crystal, symmetry, case, theory, volume [Å³ per atom], experiment
pyrochlore indium digermanate, -, -1.2% uniaxial strain along [110], r²SCAN, 11, "unstrained In2Ge2O7 (C2/m): volume = 12.73 Å³/atom (300 K, diffraction)"
Ca3Ga2O6, R-3c, -, HSE06, 14, -
Co2VY2, Immm, -, PET-OMat-S (machine-learned potential), 18, -
Br5ClRb2Zr, I4mm, -, HSE06, 35, -
BaO6RuTi, P-31m, at 1.5 GPa, GGA-PBEsol, 14, -
CaFeO6Sc2, R-3, -, CHGNet 0.3.0 (machine-learned potential), 13, -
AgAuF6, R-3, -, SevenNet-l3i5+D3(BJ) (machine-learned potential), 15, -
CaOsPtSi2, I-4m2, -, r2SCAN+rVV10, 17, -
FeIr4In3, P4/mmm, -, MACE-MPA-0 (machine-learned potential), 16, -
AgNi7, Fmm2, -, EAM (force field), 12, -
Ba2SrTe3, P-3m1, -, r²SCAN, 42, -
Hg2S7Zn5, R3m, -, r²SCAN, 21, -
AlBa2GeP, P21/m, -, GGA-PBEsol, 32, -
C10H8Br2Fe, P21, at 3 GPa, HSE06+D3(BJ), 10, "C10H8Br2Fe (P21) at ambient pressure: volume = 11.53 Å³/atom (100 K, diffraction)"
Co2IrNi8, C2/m, -2% uniaxial strain along [010], GGA-PBEsol, 11, -
CrCu3La2P4, P-4m2, -, PET-OMat-S (machine-learned potential), 17, -
Al3Fe2Pt, P4/mmm, -2% uniaxial strain along [100], PET-OMat-S (machine-learned potential), 13, -
Co3Ta, I4/mmm, -, r²SCAN, 12, Co3Ta (Pm-3m): volume = 12.36 Å³/atom (diffraction)
C8H18N2Te4, C2/m, -, HSE06+D3, 14, -
Zr3Pt, Cmcm, -, GGA-PBEsol, 21, -
Heusler AlRu2Ti, Fm-3m, -, HSE06, 14, -
Cu2PdZn2, R-3m, -, PBEsol+SOC, 13, -
tungsten(IV) telluride (WTe2), P63mc, -, r2SCAN+rVV10, 26, -
Pb2ScBiO6, R-3, -, MACE-MPA-0 (machine-learned potential), 15, -